Task: estimate the optB88-vdW result for Rb2PdF3Br (No. 38).
Answer: volume 22.5 Å³ per atom

Task: estimate the DFT-HSE06 result for Ni3N (No. 182) (+2.4% equibiaxial strain in (10-10)).
Answer: density of states within about 0.2 eV of the Fermi level 0.357 states/eV per atom, energy relative to the unstrained cell 10.28 meV/atom and mean in-plane stress, positive in tension 6.861 GPa

Task: estimate the TPSS result for L12 TiIr3 (No. 221) (-1% equibiaxial strain in (001)).
Answer: density of states within about 0.2 eV of the Fermi level 0.642 states/eV per atom and mean Fermi velocity 4.931 10⁵ m/s

Q: What does r2SCAN+SOC give for MgRh2ZnGa2 (No. 164)?
A: The energy of formation is -0.50 eV per atom.

Task: estimate the PET-OMAD-S (machine-learned potential) result for V4MoC4 (No. 87).
Answer: volume 9.8 Å³ per atom

Task: estimate the rev-vdW-DF2 result for Mn2InGa (No. 123).
Answer: energy of formation 0.09 eV per atom

Task: estimate the DFT-PBEsol result for K2CdSnS4 (No. 5) (uniaxial strain ∥ [010]: +0.8%).
Answer: volume 28.1 Å³ per atom

Task: estimate the DFT-r2SCAN result for CuGaW2O6 (No. 146).
Answer: volume 10.4 Å³ per atom

Task: estimate the DFT-r2SCAN result for Ni2AgGa2 (P-3m1).
Answer: density of states within about 0.2 eV of the Fermi level 0.444 states/eV per atom

Task: estimate the HISS result for TaTiSi2As2 (P4mm) (on the lattice of TaVSi2As2).
Answer: calculated band gap 0.00 eV

Q: What does DFT-r2SCAN give for Au3SF2 (No. 71)?
A: The density of states within about 0.4 eV of the Fermi level is 0.205 states/eV per atom and the highest zone-centre vibration of the computed cell is 352.9 cm⁻¹.

Q: What does SevenNet-l3i5 (machine-learned potential) give for Hg3Te2I2 (No. 199)?
A: The volume is 38.8 Å³ per atom.
When Hg3Te2I2 (C2/c) is measured, the volume is 34.77 Å³/atom (diffraction).